First-principles data

Task: estimate the optPBE-vdW result for Fe2AgGa3 in P4/mmm.
Answer: density of states within about 0.2 eV of the Fermi level 0.867 states/eV per atom, spin polarisation near the Fermi level -58.06 % and largest spin moment on one atom 0.462 μB

Task: estimate the r²SCAN+rVV10 result for TiSn₂S₂Se₄ in P3m1, No. 156 (at 3 GPa).
Answer: volume 22 Å³ per atom

Q: What does GW (G₀W₀@r²SCAN) give for W2Mo2SeTe7 in P3m1 (+2% uniaxial strain along [1-100], other dimensions held)?
A: The calculated band gap is 0.7 eV.

Task: estimate the MS-B86bl result for CaSc₂Te₄ in I422, No. 97.
Answer: energy of formation -1.1 eV per atom

Q: What does PET-OMat-S (machine-learned potential) give for Cu2In2Te3S in C2 (+1.6% uniaxial strain along [001])?
A: The volume is 29 Å³ per atom.

Task: estimate the DFT (r2SCAN) result for HfZrMo₄O₁₆ in C2, No. 5 (at 20 GPa).
Answer: lattice constant a 11.34 Å, lattice constant b 7.200 Å, lattice constant c 7.135 Å, density 6.161 g/cm³, mean distance to the nearest neighbour 1.804 Å and shortest distance from Hf to its first shell of neighbours 2.053 Å

Q: What does DFT (LDA) give for an isolated sheet of GaB₃N₂P₂ (uniaxial ΔL/L_0 = +1% along the in-plane direction orthogonal to a shortest lattice vector) (remark: doubtful)?
A: The electron affinity is 3.8 eV.

Task: estimate the WC result for orthorhombic tridymite (SiO₂) in C222₁, No. 20 (under uniaxial strain of -2% in the [100] direction).
Answer: volume 14 Å³ per atom
In the lab, unstrained SiO2 (C2221) shows a volume of 15.08 Å³/atom (diffraction).

Q: What does PET-OMat-S+D3(BJ) (machine-learned potential) give for Ba₂ULi₂S₅ in C2/m, No. 12?
A: The lowest optical phonon at the zone centre (negative if imaginary) is 57.64 cm⁻¹.

Q: What does hybrid DFT (HSE06) give for V₃SnO₈ in P2, No. 3 (+0.75% (100) biaxial strain)?
A: The largest spin moment on one atom is 1.050 μB.

Task: estimate the DFT (r2SCAN) result for Tl₄CdHgSi₂S₈ in P-42m, No. 111.
Answer: energy of formation -0.6 eV per atom

Task: estimate the DFT-PBEsol result for SnGe4S3Te2 in R3m.
Answer: volume 23 Å³ per atom